{"compound": "wurtzite ZnSe", "space_group": "P63mc", "method": "PBEsol", "lattice constant a [Å]": 3.974, "c-axis lattice parameter [Å]": 6.530, "D_calc [g/cm3]": 5.368, "mean nearest-neighbour distance [Å]": 2.437, "shortest bond length from Se to its first coordination sphere [Å]": 2.437, "longest Se–neighbour distance in the first coordination sphere [Å]": 2.442, "experiment": "a = 3.98, c = 6.53 Å (diffraction), density = 5.266 g/cm³ (wurtzite)"}